Relaxed structures from a DFT study of B on Mo's site in MoS2 (R3m)

They can include metastable forms and reference structures, such as a clean host or a free molecule. Learned potentials proposed many of the starting structures, and made any amorphous part.

A periodic cell (BMo15S32, charge -3), relaxed in HSE06:
48
Lattice="6.3508 -3.6667 -6.1949 0 7.3333 -6.1949 6.3508 3.6667 6.1949" pbc="T T T"
B 6.605 3.512 -11.647
S 3.134 3.73 -7.725
S 6.309 3.685 -7.746
S 4.689 6.415 -7.719
S 1.06 6.712 -7.152
Mo 3.187 1.848 -6.223
Mo 6.344 1.836 -6.237
Mo 9.502 1.837 -6.227
Mo 4.74 4.589 -6.188
Mo 7.925 4.577 -6.237
Mo 6.341 7.308 -6.221
Mo 1.574 4.547 -6.119
Mo 3.186 7.354 -6.124
S 6.39 -1.987 -4.866
S 11.265 6.447 -4.87
S 4.774 0.876 -4.717
S 7.922 0.919 -4.692
S 6.352 3.662 -4.685
S 9.509 3.667 -4.696
S 7.973 6.421 -4.721
S 3.194 3.628 -4.632
S 4.789 6.42 -4.64
S 1.647 6.373 -4.459
S 7.895 -0.938 -1.597
S 3.172 1.787 -1.554
S 6.342 1.809 -1.57
S 9.535 1.823 -1.62
S 0.031 1.954 -1.649
S 1.58 4.613 -1.587
S 4.755 4.581 -1.563
S 7.95 4.591 -1.574
S 11.107 4.635 -1.603
S 3.137 7.31 -1.585
S 6.388 7.35 -1.555
S 4.67 9.987 -1.648
Mo 9.504 -0.009 -0.116
Mo 7.951 2.737 -0.064
Mo 1.634 2.794 -0.075
Mo 11.107 2.762 -0.121
Mo 4.74 8.176 -0.081
Mo 4.768 2.741 -0.035
Mo 6.354 5.491 -0.034
S 9.554 1.811 1.438
S 6.373 1.826 1.485
S 3.175 1.883 1.511
S 4.762 4.577 1.495
S 7.949 4.559 1.485
S 6.294 7.301 1.512

A periodic cell (BMo15S32, charge -1, net moment 2 μB), relaxed in HSE06 with forces of up to 0.15 eV/Å left:
48
Lattice="6.3508 -3.6667 -6.1949 0 7.3333 -6.1949 6.3508 3.6667 6.1949" pbc="T T T"
B 6.596 3.532 -11.552
S 3.145 3.726 -7.714
S 6.32 3.693 -7.743
S 4.704 6.415 -7.722
S 1.006 6.755 -7.063
Mo 6.35 1.845 -6.233
Mo 4.751 4.597 -6.183
Mo 7.941 4.585 -6.234
Mo 6.355 7.319 -6.217
Mo 1.592 4.554 -6.113
Mo 3.21 7.333 -6.117
S 6.406 -1.949 -4.809
S 11.259 6.435 -4.808
S 4.783 0.876 -4.712
S 7.935 0.931 -4.697
S 6.366 3.67 -4.681
S 9.521 3.672 -4.691
S 7.994 6.427 -4.72
S 3.206 3.624 -4.626
S 4.812 6.422 -4.626
S 1.68 6.364 -4.424
S 7.907 -0.931 -1.592
S 6.348 1.812 -1.572
S 9.543 1.833 -1.636
S 0.046 1.957 -1.625
S 1.592 4.632 -1.583
S 4.767 4.583 -1.565
S 7.955 4.595 -1.577
S 11.114 4.643 -1.602
S 3.149 7.313 -1.587
S 4.696 9.998 -1.621
S 3.171 1.787 -1.546
S 6.395 7.361 -1.548
Mo 9.533 -0.01 -0.12
Mo 7.961 2.741 -0.069
Mo 1.611 2.807 -0.079
Mo 11.128 2.761 -0.122
Mo 4.735 8.203 -0.076
Mo 4.771 2.744 -0.036
Mo 3.173 5.509 -0.033
Mo 6.362 5.493 -0.035
Mo 9.539 5.504 -0.024
S 9.575 1.813 1.426
S 6.385 1.834 1.486
S 3.176 1.879 1.51
S 4.773 4.578 1.496
S 7.952 4.555 1.49
S 6.313 7.306 1.515

A periodic cell (BMo15S32, charge -1), relaxed in HSE06 with forces of up to 0.19 eV/Å left:
48
Lattice="6.3508 -3.6667 -6.1949 0 7.3333 -6.1949 6.3508 3.6667 6.1949" pbc="T T T"
B 6.563 3.55 -11.54
S 4.767 1.001 -7.805
S 3.114 3.734 -7.704
S 6.313 3.698 -7.745
S 4.681 6.436 -7.703
S 0.972 6.772 -7.054
Mo 3.187 1.842 -6.22
Mo 6.355 1.853 -6.231
Mo 4.737 4.602 -6.193
Mo 7.937 4.581 -6.236
S 6.412 -1.923 -4.803
S 11.244 6.414 -4.799
S 4.787 0.888 -4.714
S 7.935 0.941 -4.682
S 6.352 3.679 -4.687
S 9.513 3.664 -4.683
S 7.994 6.42 -4.724
S 3.181 3.641 -4.644
S 4.789 6.433 -4.649
S 1.648 6.383 -4.423
S 7.882 -0.944 -1.602
S 3.184 1.808 -1.556
S 6.36 1.811 -1.574
S 9.575 1.812 -1.647
S 0.073 1.975 -1.607
S 1.6 4.641 -1.587
S 4.772 4.579 -1.558
S 7.965 4.587 -1.576
S 3.157 7.309 -1.583
S 6.386 7.333 -1.559
S 4.694 9.975 -1.612
Mo 9.535 -0.074 -0.152
Mo 7.987 2.726 -0.079
Mo 1.651 2.817 -0.064
Mo 11.177 2.792 -0.142
Mo 6.355 -0.015 -0.024
Mo 4.782 2.74 -0.033
Mo 3.172 5.509 -0.028
Mo 6.373 5.477 -0.029
Mo 4.764 8.159 -0.049
Mo 3.17 0.052 0.08
Mo 7.875 8.23 0.081
S 9.621 1.781 1.381
S 6.408 1.834 1.483
S 3.193 1.899 1.533
S 7.969 4.536 1.49
S 4.78 4.57 1.499
S 6.311 7.269 1.542

A periodic cell (BMo15S32, charge +1), relaxed in DD-RSH-CAM with forces of up to 0.11 eV/Å left:
48
Lattice="6.3508 -3.6667 -6.1949 0 7.3333 -6.1949 6.3508 3.6667 6.1949" pbc="T T T"
S 4.76 0.941 -7.678
S 7.922 0.885 -7.686
S 3.179 3.662 -7.69
S 6.344 3.679 -7.709
S 4.714 6.417 -7.674
Mo 9.524 1.83 -6.172
Mo 6.358 1.851 -6.16
Mo 4.764 4.584 -6.152
Mo 7.975 4.613 -6.214
Mo 6.35 7.318 -6.178
Mo 4.739 -0.875 -6.135
Mo 7.896 -0.899 -6.081
Mo 3.164 1.835 -6.15
Mo 1.618 4.544 -6.122
Mo 3.167 7.29 -6.077
S 11.796 6.812 -5.42
S 9.566 3.722 -4.684
S 8.013 6.425 -4.674
S 6.317 -1.722 -4.598
S 4.76 0.963 -4.613
S 7.94 0.981 -4.596
S 3.204 3.64 -4.594
S 6.396 3.704 -4.648
S 1.655 6.334 -4.588
S 4.802 6.398 -4.603
S 7.903 -0.893 -1.573
S 3.173 7.291 -1.563
S 6.311 1.835 -1.482
S 9.507 1.863 -1.517
S 4.754 4.549 -1.488
S 7.925 4.574 -1.488
S 6.362 7.295 -1.505
S 3.107 1.796 -1.417
S 12.643 1.757 -1.448
S 7.83 10.072 -1.448
Mo 9.508 0.009 -0.07
Mo 4.77 8.231 -0.055
Mo 7.939 2.739 0.047
Mo 6.341 5.487 0.049
Mo 4.728 2.731 0.068
S 9.537 1.783 1.549
S 3.139 1.817 1.622
S 6.343 1.808 1.569
S 4.743 4.579 1.581
S 7.932 4.574 1.583
S 6.318 7.361 1.555
S 4.668 2.691 4.413
B 6.147 3.555 5.255

A periodic cell (BMo15S32, net moment 1 μB), relaxed in DD-RSH-CAM with forces of up to 0.10 eV/Å left:
48
Lattice="6.3508 -3.6667 -6.1949 0 7.3333 -6.1949 6.3508 3.6667 6.1949" pbc="T T T"
B 6.548 3.556 -11.484
S 4.771 0.992 -7.804
S 3.13 3.729 -7.709
S 6.317 3.696 -7.746
S 4.687 6.429 -7.717
S 0.92 6.803 -7
Mo 6.353 1.848 -6.233
Mo 4.743 4.605 -6.19
Mo 7.941 4.584 -6.239
Mo 1.566 4.568 -6.125
Mo 3.18 7.356 -6.126
S 6.407 -1.913 -4.773
S 11.225 6.413 -4.77
S 4.785 0.88 -4.717
S 7.941 0.938 -4.695
S 6.359 3.677 -4.686
S 9.518 3.663 -4.691
S 7.996 6.424 -4.729
S 3.192 3.632 -4.639
S 4.797 6.435 -4.642
S 1.664 6.373 -4.415
S 9.566 1.822 -1.655
S 7.895 -0.941 -1.603
S 3.175 1.796 -1.551
S 6.359 1.809 -1.583
S 0.056 1.954 -1.612
S 1.599 4.626 -1.58
S 4.774 4.577 -1.568
S 7.963 4.59 -1.587
S 3.157 7.309 -1.587
S 6.386 7.35 -1.551
S 4.707 9.989 -1.614
Mo 9.54 -0.051 -0.147
Mo 7.98 2.732 -0.085
Mo 1.633 2.801 -0.062
Mo 11.166 2.776 -0.14
Mo 4.745 8.19 -0.061
Mo 6.357 -0.01 -0.028
Mo 4.781 2.736 -0.042
Mo 3.182 5.504 -0.036
Mo 6.373 5.483 -0.039
Mo 9.536 5.5 -0.03
S 9.607 1.793 1.388
S 6.407 1.834 1.478
S 3.198 1.879 1.52
S 7.964 4.54 1.485
S 4.783 4.569 1.493
S 6.325 7.287 1.52

A periodic cell (BMo15S32, charge -1), relaxed in DD-RSH-CAM:
48
Lattice="6.3508 -3.6667 -6.1949 0 7.3333 -6.1949 6.3508 3.6667 6.1949" pbc="T T T"
B 6.537 3.561 -11.513
S 4.774 1.001 -7.805
S 3.108 3.739 -7.705
S 6.312 3.697 -7.747
S 0.926 6.8 -7.026
Mo 6.356 1.851 -6.233
Mo 4.733 4.607 -6.197
Mo 7.938 4.581 -6.24
S 6.409 -1.914 -4.785
S 11.228 6.407 -4.786
S 4.789 0.885 -4.719
S 7.939 0.942 -4.682
S 6.35 3.681 -4.69
S 9.513 3.661 -4.685
S 4.778 6.441 -4.658
S 7.994 6.42 -4.732
S 3.177 3.646 -4.649
S 1.639 6.387 -4.422
S 9.582 1.813 -1.655
S 7.886 -0.948 -1.605
S 3.183 1.809 -1.555
S 6.364 1.809 -1.58
S 0.069 1.954 -1.601
S 1.603 4.621 -1.579
S 4.775 4.577 -1.56
S 7.969 4.588 -1.582
S 3.165 7.308 -1.58
S 6.385 7.334 -1.558
S 4.71 9.978 -1.611
S 4.666 -0.89 -1.508
Mo 9.54 -0.074 -0.158
Mo 7.991 2.726 -0.087
Mo 11.183 2.786 -0.147
Mo 6.355 -0.012 -0.029
Mo 4.789 2.736 -0.035
Mo 1.665 2.802 -0.045
Mo 3.176 5.505 -0.029
Mo 6.379 5.474 -0.032
Mo 9.539 5.508 -0.029
Mo 4.771 8.156 -0.044
Mo 3.153 0.067 0.076
Mo 7.869 8.235 0.076
S 9.627 1.779 1.373
S 6.419 1.832 1.478
S 3.212 1.893 1.539
S 7.975 4.532 1.485
S 4.785 4.568 1.497
S 6.321 7.265 1.539

A periodic cell (BMo15S32, charge -2, net moment 1 μB), relaxed in DD-RSH-CAM with forces of up to 0.18 eV/Å left:
48
Lattice="6.3508 -3.6667 -6.1949 0 7.3333 -6.1949 6.3508 3.6667 6.1949" pbc="T T T"
B 6.591 3.534 -11.573
S 4.771 0.993 -7.791
S 3.128 3.739 -7.701
S 6.316 3.695 -7.735
S 4.686 6.431 -7.695
S 1.002 6.757 -7.085
Mo 6.356 1.849 -6.223
Mo 9.514 1.843 -6.214
Mo 3.194 1.851 -6.21
Mo 4.745 4.598 -6.177
Mo 7.936 4.581 -6.227
Mo 6.356 7.313 -6.208
Mo 1.557 4.561 -6.104
Mo 3.177 7.375 -6.105
S 6.406 -1.947 -4.823
S 11.255 6.43 -4.827
S 4.787 0.888 -4.704
S 7.935 0.934 -4.673
S 6.358 3.675 -4.672
S 9.517 3.667 -4.678
S 7.989 6.421 -4.712
S 3.193 3.64 -4.624
S 4.791 6.432 -4.634
S 1.654 6.38 -4.426
S 7.895 -0.943 -1.591
S 6.357 1.811 -1.56
S 9.566 1.82 -1.624
S 0.054 1.96 -1.618
S 1.594 4.621 -1.576
S 7.965 4.594 -1.565
S 3.156 7.314 -1.574
S 4.693 9.985 -1.623
S 3.182 1.796 -1.54
S 4.768 4.583 -1.55
S 6.396 7.348 -1.543
Mo 9.524 -0.044 -0.126
Mo 7.977 2.734 -0.064
Mo 11.155 2.783 -0.124
Mo 4.758 8.17 -0.051
Mo 4.78 2.743 -0.023
Mo 1.651 2.805 -0.049
Mo 6.37 5.488 -0.022
S 9.597 1.797 1.412
S 6.399 1.833 1.49
S 3.197 1.891 1.539
S 4.776 4.577 1.507
S 7.965 4.551 1.495
S 6.312 7.287 1.54

A periodic cell (BMo15S32, charge -3), relaxed in DD-RSH-CAM:
48
Lattice="6.3508 -3.6667 -6.1949 0 7.3333 -6.1949 6.3508 3.6667 6.1949" pbc="T T T"
B 6.604 3.512 -11.646
S 3.134 3.731 -7.725
S 6.309 3.685 -7.745
S 4.689 6.415 -7.717
S 1.057 6.714 -7.152
Mo 3.187 1.848 -6.223
Mo 6.344 1.837 -6.237
Mo 9.502 1.837 -6.227
Mo 4.741 4.589 -6.188
Mo 7.925 4.577 -6.237
Mo 6.341 7.307 -6.221
Mo 1.576 4.548 -6.118
Mo 3.185 7.351 -6.123
S 6.39 -1.986 -4.865
S 11.264 6.447 -4.869
S 4.774 0.877 -4.718
S 7.922 0.919 -4.691
S 6.352 3.663 -4.685
S 9.509 3.667 -4.697
S 7.973 6.421 -4.721
S 3.195 3.628 -4.632
S 4.789 6.42 -4.64
S 1.646 6.372 -4.457
S 0.032 1.953 -1.651
S 4.671 9.987 -1.65
S 7.896 -0.939 -1.596
S 3.171 1.786 -1.552
S 6.341 1.809 -1.569
S 9.536 1.823 -1.619
S 1.579 4.613 -1.587
S 4.756 4.581 -1.563
S 7.95 4.591 -1.574
S 11.107 4.636 -1.603
S 3.137 7.31 -1.584
S 6.389 7.351 -1.554
Mo 9.505 -0.012 -0.117
Mo 7.952 2.736 -0.064
Mo 1.631 2.794 -0.074
Mo 11.11 2.763 -0.122
Mo 4.739 8.177 -0.081
Mo 4.767 2.742 -0.035
Mo 6.354 5.492 -0.035
S 9.556 1.81 1.435
S 6.373 1.826 1.484
S 3.174 1.881 1.51
S 4.762 4.578 1.494
S 7.949 4.559 1.484
S 6.294 7.302 1.511

A periodic cell (BMo15S32, charge -1, net moment 2 μB), relaxed in DD-RSH-CAM with forces of up to 0.14 eV/Å left:
48
Lattice="6.3508 -3.6667 -6.1949 0 7.3333 -6.1949 6.3508 3.6667 6.1949" pbc="T T T"
B 6.594 3.532 -11.55
S 4.764 0.977 -7.796
S 3.145 3.726 -7.714
S 6.32 3.694 -7.742
S 4.703 6.415 -7.721
S 1.003 6.757 -7.062
Mo 6.35 1.845 -6.233
Mo 4.752 4.597 -6.183
Mo 7.941 4.585 -6.234
Mo 6.355 7.318 -6.217
Mo 1.594 4.554 -6.112
Mo 3.209 7.332 -6.117
S 6.406 -1.947 -4.807
S 11.257 6.434 -4.806
S 4.783 0.876 -4.713
S 7.935 0.932 -4.697
S 6.366 3.67 -4.681
S 9.521 3.671 -4.692
S 7.995 6.427 -4.721
S 3.207 3.624 -4.626
S 4.812 6.422 -4.626
S 1.679 6.364 -4.422
S 7.907 -0.931 -1.592
S 6.348 1.811 -1.571
S 9.544 1.833 -1.636
S 0.046 1.956 -1.627
S 1.592 4.632 -1.582
S 4.767 4.583 -1.564
S 7.955 4.595 -1.577
S 3.148 7.313 -1.587
S 4.697 9.998 -1.624
S 3.172 1.786 -1.545
S 6.395 7.362 -1.547
Mo 9.534 -0.012 -0.121
Mo 7.962 2.741 -0.069
Mo 1.612 2.806 -0.078
Mo 11.131 2.761 -0.123
Mo 4.734 8.204 -0.076
Mo 4.771 2.744 -0.036
Mo 3.174 5.509 -0.033
Mo 6.362 5.493 -0.035
Mo 9.538 5.504 -0.024
S 9.575 1.813 1.424
S 6.386 1.834 1.484
S 3.177 1.879 1.51
S 4.773 4.578 1.496
S 7.952 4.555 1.489
S 6.312 7.306 1.515
